Calculated properties

As measured, Mg2C3 (C2/m) has a = 4.831, b = 4.7 Å (synchrotron powder X-ray diffraction, on the paper's own axes) and a density of 2.58 g/cm³ (β, monoclinic). When Mg2C3 (C2/m) is calculated with GGA-PBEsol, the lattice constant a is 4.798 Å, the lattice constant b is 4.655 Å, the lattice parameter c is 4.978 Å, the mass density is 2.607 g cm⁻³, the avg. NN distance rNN is 1.690 Å and the β (conventional cell) is 104.0 degrees.